Sb2SeTe2 (R3m), sheet, thickness 1 layer by HSE06 hybrid DFT (remark: doubtful) → electron affinity (EA) 4.0 eV
GaInO3 (R-3), neutral In self-interstitial, 40-site supercell, all Δμ = 0 relative to the elemental phases by DFT-LDA (remark: doubtful: it includes the strain energy of another functional's geometry) → defect formation energy 4.4 eV
zinc(II) oxide (Imm2), neutral Zn vacancy, -4.5% biaxial (110) strain, 32-atom supercell, O-rich conditions by DFT (PBEsol) → defect formation energy 2.4 eV
VPb2YO6 (Amm2) by PET-OMat-S (machine-learned potential) (remark: without LO-TO splitting) → highest phonon wavenumber at q = 0 (without LO–TO splitting) 821 cm^-1
SnGeBi4S8 (C2/m), sheet, 2 layers thick by HSE06 hybrid DFT → valence band maximum below the vacuum level 6.4 eV
rock-salt PbSe (Fm-3m), (001) surface, 9.3 Å film by optB88-vdW → surface energy 0.4 J/m²
L10 FeNi, (1 0 1) surface, 16.5 Å slab by DFT (PBEsol) → magnetic moment per atom 1.7 μ_B/atom
Zn4Li4As3P (P-43m) by MACE-MPA-0 (machine-learned potential) → aggregate shear-wave velocity V_S 2.864 km s⁻¹, Debye temperature from elastic constants 366.4 K
SnZrS2Se2 (P2/m) by PBE+D3(BJ) (remark: doubtful) → density of states within about 0.2 eV of the Fermi energy 0.150 states/eV per atom
Ga4InP5 (Cm), (0 1 0) surface, 7.8 Å slab by PET-MAD-S 1.6 (machine-learned potential) → surface energy 0.8 J/m²
indium (Im-3m), (0 0 1) surface, 5.7 Å slab by DFT (PBE) → mean NN distance 3.271 angstrom, distance between the top and bottom atomic planes of the slab 3.740 angstrom, closest atom–atom distance 3.271 angstrom
PtK2C2 (P-3m1), (11-20) surface, 10.2 Å slab by HSE06@PBE → electron affinity (EA) 1.6 eV
α-PbO2-type stannic oxide (Pbcn), (0 0 1) surface, 7.9 Å slab by r2SCAN meta-GGA (remark: doubtful: it includes the strain energy of another functional's geometry) → surface energy 1.8 J/m²
SnHfSi2O8 (Immm) by MACE-MPA-0+D3(BJ) (machine-learned potential) → Debye temperature from elastic constants 681.9 K
PtAu3 (C2/m), (010) surface, 4.3 Å film by DFT (PBEsol) → WF 5.2 eV
beta-indium monoselenide (P63/mmc), sheet, 3 layers thick by PBE+D3(BJ) → calculated min. direct gap 0.884 eV [experimental value: InSe (P63/mmc): band gap 1.34 eV (as the energy of the lowest free exciton, at 17 K, by optical absorption, on a single crystal)]